Task: estimate the MEAM (force field) result for fluorite-type platinum dialuminide [Fm-3m] (under biaxial strain of +4.5% in the (110) plane, other dimensions fixed).
Answer: lowest optical-branch frequency at the BZ center (negative for an imaginary mode) 202.7 cm⁻¹

Q: What does PBE give for tetragonal TaW2 [I4/mmm] (in the unit cell of TaNi2)?
A: The DOS within ~0.2 eV of E_F is 0.478 states/eV per atom and the avg. Fermi velocity v_F is 8.077 10⁵ m/s.

Experimentally, YB6 (D2_1 (CaB6 type), Pm-3m) at ambient pressure has a = 4.07 Å. Experimentally, YB6 (Pm-3m) at ambient pressure has a density of 3.72 g/cm³ (288 K).
Q: What does PBEsol give for cubic yttrium hexaboride [Pm-3m] (under 7.5 GPa)?
A: The unit-cell parameter a is 4.022 angstrom, the ρ is 3.923 g/cm³, the mean NN distance is 1.790 angstrom, the shortest bond length from Y to its first coordination sphere is 2.954 angstrom, the longest Y bond length in the first coordination shell is 2.954 angstrom and the change in cell volume is -3.868 %.

As measured, CaS (Fm-3m) has a volume of 23.03 Å³/atom (diffraction).
Task: estimate the PBEsol result for rock-salt calcium sulfide [Fm-3m].
Answer: V/N 22.4 Å^3/atom